With PET-MAD-S 1.6 (machine-learned potential), we obtain for Cd4SSeTe2 (space group I-42m) a cell volume per atom of 31.0 Å³/atom.
With HSE06+D3(BJ), we obtain for ordered Ga0.625Al0.375Te0.375Se0.625 (space group P3m1) a calculated band gap of 1.25 eV.
With DFT (PBEsol), we obtain for BiPd2Y (space group P4/mmm) (P4/mmm order with 67% unlike pairs) (remark: doubtful) a density of states within about 0.4 eV of the Fermi energy of 0.503 states/eV per atom.
Calculations on CdZn7Te8 (space group P3m1) with B1WC yield a calculated band gap of 1.85 eV.
With DFT (PBEsol), we obtain for Co6IrMo (space group P4/mmm) a density of states within about 0.2 eV of the Fermi energy of 1.359 states/eV per atom, an electron spin polarization in an energy window around E_F of 5.76 %, a largest on-site spin moment of 1.069 Bohr magnetons and an orbital magnetic moment μ_L of the most magnetic species of 0.043 Bohr magnetons.
Calculations on CuBaSb (space group P6_3/mmc) with DFT (PBEsol) yield a cell volume per atom of 28.1 Å³/atom.
With HSE06 hybrid DFT, we obtain for Ni2GeS4 (space group Fd-3m) a cell volume per atom of 16.5 Å³/atom.
With MACE-MPA-0 (machine-learned potential), we obtain for Ti5Ge3O (space group P6_3/mcm) a lowest optical phonon frequency at Γ (imaginary shown as negative) of 81.93 cm^-1.
Calculations on ordered Cd0.375Hg0.625O (space group P1) (at 6 GPa) with r2SCAN+D3(BJ) yield an average electron effective mass of 2.01 m0.
Calculations on CaGa4O7 (space group C2/c) (+0.5% uniaxial strain along [010]) with DFT (PBEsol) (remark: doubtful) yield a harmonic mean of the directional hole effective masses of 1.690 m0.
Calculations on BaAu5 (space group P6/mmm) with LAK yield a density of states within about 0.2 eV of the Fermi energy of 0.463 states/eV per atom.
In experiments on InN (F-43m), the highest zone-centre phonon is 457 cm⁻¹ (film, Raman scattering). Calculations on rocksalt indium(III) nitride (space group Fm-3m) with r2SCAN meta-GGA (remark: without LO-TO splitting) yield a highest-frequency Γ mode without LO–TO splitting of 283 cm^-1.
With r2SCAN meta-GGA, we obtain for Ni7Fe3 (space group C2/m) (+1.5% biaxial strain in the (001) plane) a longest Fe–X distance (X = first-shell neighbor) of 2.656 Å and a strain along the (001) plane normal of -1.125 %.
With MS-B86bl, we obtain for ordered YAs0.5Sb0.5 (space group P4/mmm) a cell volume per atom of 27.4 Å³/atom.
Calculations on Ca2CdO3 (space group P-3m1) (on the lattice of Ca2MgO3) with DFT (PBEsol) yield an average electron effective mass of 0.41 m0.
Calculations on ordered In0.3Ga0.1Al0.6As0.6Sb0.4 (space group C2) (-1% uniaxial strain along [100]) with HSE06 hybrid DFT yield a cell volume per atom of 26.9 Å³/atom.
With rVV10, we obtain for ordered WTiS1.5Te2.5 (space group P3m1) a cell volume per atom of 24.0 Å³/atom.
Calculations on ordered Tl2Se2.5Te0.5 (space group I4/m) with rMS-RPBEl yield a density of states within about 0.2 eV of the Fermi energy of 0.492 states/eV per atom.
With rev-vdW-DF2, we obtain for MoNbSeTe3 (space group P-6m2) a cell volume per atom of 24.6 Å³/atom.
With r2SCAN meta-GGA, we obtain for In2Fe5Cr (space group I4/mmm) (remark: doubtful) a density of states within about 0.2 eV of the Fermi energy of 0.657 states/eV per atom, an electron spin polarization in an energy window around E_F of -39.82 %, an elastic stiffness coefficient c11 of 105.4 GPa, an elastic stiffness coefficient c12 of -91.73 GPa, an elastic stiffness coefficient c13 of -30.73 GPa and an elastic stiffness coefficient c33 of 62.60 GPa.
As measured, CO2 (alpha-CO2 (cubic), Pa-3) has a highest zone-centre phonon of 2344 cm⁻¹ (film, 65 K, infrared transmission spectroscopy). With rVV10, we obtain for carbon dioxide (space group Cmce) (at 1 GPa) (remark: without LO-TO splitting) a highest-frequency Γ mode without LO–TO splitting of 2299 cm^-1.
Calculations on Zr2Al2BaO8 (space group P-3) with evGW0@PBEsol yield a calculated band gap of 6.31 eV.
Calculations on NiPt5 (space group P4/mmm) (spins alternating (100) planes) with r2SCAN meta-GGA yield a density of states within about 0.4 eV of the Fermi energy of 1.272 states/eV per atom and a largest on-site spin moment of 1.012 Bohr magnetons.
With DFT-LDA, we obtain for Bi2PbBa (space group Cmcm) a ΔE_f of -0.53 eV atom⁻¹.
Calculations on AlAu2Zr (space group Fm-3m) with EAM (force field) yield a modulus of rigidity (Hill average) of 15.50 GPa, an E_Hill of 44.43 GPa, an elastic stiffness coefficient c11 of 114.3 GPa, an elastic stiffness coefficient c12 of 110.2 GPa, an elastic stiffness coefficient c44 of 42.32 GPa and a Poisson's ratio from the Hill-averaged bulk and shear moduli of 0.434.
With DFT (PBEsol), we obtain for Ni12PdFe3 (space group P4/mmm) an a-axis lattice constant of 3.515 Å, a unit-cell parameter c of 14.02 Å, a crystallographic density D_x of 9.379 g cm⁻³, a mean nearest-neighbor separation of 2.452 Å, a shortest center-to-vertex distance in the Ni coordination polyhedron of 2.432 Å and a longest Ni–X distance (X = first-shell neighbor) of 2.557 Å.
With r2SCAN meta-GGA, we obtain for TiCo5 (space group F-43m) (remark: doubtful) a density of states within about 0.2 eV of the Fermi energy of 0.998 states/eV per atom, an electron spin polarization in an energy window around E_F of -57.00 %, a modulus of rigidity (Hill average) of 79.43 GPa, an E_Hill of 207.4 GPa, an elastic stiffness coefficient c11 of 258.5 GPa and an elastic stiffness coefficient c12 of 137.3 GPa.
With HSE06 hybrid DFT, we obtain for Ni2AgCu5 (space group C2/m) (+2% biaxial strain in the (010) plane, other dimensions held) a net spin moment of 0.19 Bohr magnetons per atom.
Calculations on Sm3S4 (space group I-43d) with HISS yield a net spin moment of 2.29 Bohr magnetons per atom.
With optB88-vdW+U+SOC, we obtain for Fe2YO6 (space group P-31m) a net spin moment of 0.78 Bohr magnetons per atom.
Calculations on CoRu3NbTi3 (space group P4mm) with DFT (PBEsol) yield a transverse acoustic velocity v_T in polycrystalline form of 3.188 km/s and a θ_D^el of 439.9 K.
Calculations on SnCu8 (space group I4/mmm) with DFT (PBEsol) yield a cell volume per atom of 12.4 Å³/atom.